At the PET-OMat-S (machine-learned potential) level, monoclinic TiO2 in C2/m, no. 12 shows an average volume per atom of 12.0 Å³ per atom. Experiment gives TiO2 (P42/mnm) a volume of 10.39 Å³/atom (300 K, diffraction).

At the rVV10 level, trigonal Sn4S2Se5Te in P3m1, no. 156 shows an average volume per atom of 26.9 Å³ per atom.

At the r2SCAN+SOC level, tetragonal GaAu2Zr in I4/mmm, no. 139 shows an average volume per atom of 18.1 Å³ per atom.

At the optB88-vdW level, triclinic AlTlZnSeTe3 in P1, no. 1 shows an average volume per atom of 32.0 Å³ per atom.

According to GFN1-xTB (tight binding), trigonal In4N3P in P3m1, no. 156 has an average volume per atom of 19.6 Å³ per atom.

At the PET-MAD-S 1.6 (machine-learned potential) level, monoclinic CaBaGeS4 in P2_1/m, no. 11 shows an average volume per atom of 25.7 Å³ per atom.

According to DFT (PBEsol), tetragonal Rh3Ru in P4/mmm, no. 123 has an average volume per atom of 13.5 Å³ per atom.

According to HSE06 hybrid DFT, zinc-blende InP in F-43m, no. 216 (under biaxial strain of +2% in the (110) plane) has an average volume per atom of 26.4 Å³ per atom. As measured, unstrained InP (F-43m) has a volume of 25.27 Å³/atom (diffraction).

At the GFN1-xTB (tight binding) level, cubic Ga4P3Bi in P-43m, no. 215 shows an average volume per atom of 25.8 Å³ per atom.

According to HISS, hexagonal In2Ni3Ge in P6/mmm, no. 191 has an average volume per atom of 15.7 Å³ per atom.

At the rev-vdW-DF2 level, α-WO3 in P4/nmm, no. 129 (under biaxial strain of -1.2% in the (100) plane) shows an average volume per atom of 13.7 Å³ per atom. Experimentally, unstrained WO3 (P4/nmm) has a volume of 13.83 Å³/atom (diffraction).

At the DFT-LDA level, orthorhombic MoS3 in Imma, no. 74 shows an average volume per atom of 18.1 Å³ per atom.